| Compound | Space group | System | Method | Remark | Result | measured |
|---|---|---|---|---|---|---|
| RbBaBr3 | Pmmn | Sr substituting for Rb, 1 in 6 | hybrid DFT (HSE06) | - | calculated width of the largest electronic gap close to E$_F$ 4.275 eV; calculated highest occupied to lowest unoccupied eigenvalue gap 0.639 eV; net spin magnetisation per cell 1 μ_B; highest spin moment of any atom 0.053 μ_B | - |
| Pb2SnS2Te | P3m1 | - | hybrid DFT (HSE06) | - | calculated width of the largest electronic gap close to E$_F$ 0.612 eV; calculated highest occupied to lowest unoccupied eigenvalue gap 0.612 eV | - |
| ordered GaP$_{0.25}$As$_{0.75}$ | Amm2, #38 | - | HSE03 | - | calculated width of the largest electronic gap close to E$_F$ 1.475 eV; calculated highest occupied to lowest unoccupied eigenvalue gap 1.475 eV | GaP0.25As0.75 (alloy, F-43m): band gap 1.72 eV (film, photoluminescence) |
| ordered Ga$_{0.4}$Al$_{0.6}$N | R3m, #160 | neutral nitrogen vacancy (site 1 of 5), 40 atoms per supercell | DD-RSH-CAM | doubtful: the k-mesh, or the interpolation on it, may be too coarse | calculated width of the largest electronic gap close to E$_F$ 2.072 eV; net spin magnetisation per cell 0.500 μ_B; highest spin moment of any atom 0.072 μ_B | Ga0.4Al0.6N (alloy, wurtzite, P63mc): band gap 4.72 eV (film, 295 K, optical transmission) |
| In$_5$Ga$_2$P$_2$As$_5$ | Imm2, #44 | neutral gallium vacancy, 28 atoms per supercell | hybrid DFT (HSE06) | - | calculated width of the largest electronic gap close to E$_F$ 0.281 eV; calculated highest occupied to lowest unoccupied eigenvalue gap 0.000 eV | - |
| Zn$_3$S$_2$Se | I-4m2, #119 | neutral oxygen interstitial defect, 30 atoms per supercell | DD-r2SCANH | - | calculated width of the largest electronic gap close to E$_F$ 3.386 eV; calculated highest occupied to lowest unoccupied eigenvalue gap 3.386 eV | - |
| tolovkite (IrSbS) | - | bromine replacing sulfur, 1/8 substitution | hybrid DFT (HSE06) | doubtful | calculated width of the largest electronic gap close to E$_F$ 1.650 eV; net spin magnetisation per cell 0.000 μ_B; highest spin moment of any atom 0.000 μ_B | - |
| zircon-type lutetium orthovanadate | I4$_1$/amd, #141 | silver replacing lutetium, 1/6 substitution | DFT-PBEsol | doubtful: the moment doesn't fit the electron count, so bands are partly filled on this k-mesh | calculated width of the largest electronic gap close to E$_F$ 2.490 eV; calculated highest occupied to lowest unoccupied eigenvalue gap 0.000 eV | LuVO4 (I41/amd): optical gap 3.76 eV (at an unstated temperature, by optical absorption, on a single crystal) |
| Ca$_4$LuB$_3$O$_{10}$ | Cm, #8 | - | DD-RSH-CAM | - | calculated width of the largest electronic gap close to E$_F$ 8.315 eV; calculated highest occupied to lowest unoccupied eigenvalue gap 8.315 eV | - |
| MgCd$_5$Te$_6$ | P2, #3 | indium replacing cadmium (site 3 of 3), 1/10 substitution | DD-RSH-CAM | - | calculated width of the largest electronic gap close to E$_F$ 0.951 eV; highest spin moment of any atom 0.197 μ_B | - |
| α-germanium selenide | Pnma, #62 | cadmium replacing germanium, 1/16 substitution | DD-RSH-CAM | - | calculated width of the largest electronic gap close to E$_F$ 1.259 eV; calculated highest occupied to lowest unoccupied eigenvalue gap 1.259 eV | undoped GeSe (Pnma): band gap 1.08 eV (powder, optical reflectance) |
| TiSi4C5 | Cm | - | hybrid DFT (HSE06) | - | calculated width of the largest electronic gap close to E$_F$ 2.258 eV; calculated highest occupied to lowest unoccupied eigenvalue gap 2.258 eV | - |
| KBa$_4$Bi$_3$O | Fmmm, #69 | europium replacing barium, 1/16 substitution | DFT-PBEsol | - | calculated width of the largest electronic gap close to E$_F$ 0.497 eV; calculated highest occupied to lowest unoccupied eigenvalue gap 0.158 eV | - |
| Ag$_2$HgSiS$_2$Se$_2$ | Fmm2, #42 | tellurium replacing sulfur, 1/8 substitution | B3PW91 | - | calculated width of the largest electronic gap close to E$_F$ 1.264 eV; calculated highest occupied to lowest unoccupied eigenvalue gap 1.264 eV | - |
| Nb$_2$Mo$_2$O$_{11}$ | R-3m, #166 | tantalum replacing molybdenum, 1/4 substitution | rVV10 | - | calculated width of the largest electronic gap close to E$_F$ 1.913 eV; calculated highest occupied to lowest unoccupied eigenvalue gap 0.000 eV | - |
| Ga$_2$AlN$_3$ | Cc, #9 | phosphorus replacing nitrogen (site 2 of 3), 1/24 substitution | hybrid DFT (HSE06) | - | calculated width of the largest electronic gap close to E$_F$ 3.381 eV; calculated highest occupied to lowest unoccupied eigenvalue gap 3.381 eV | Ga2AlN3 (alloy, P63mc): band gap 4.09 eV (film, photoluminescence peak) |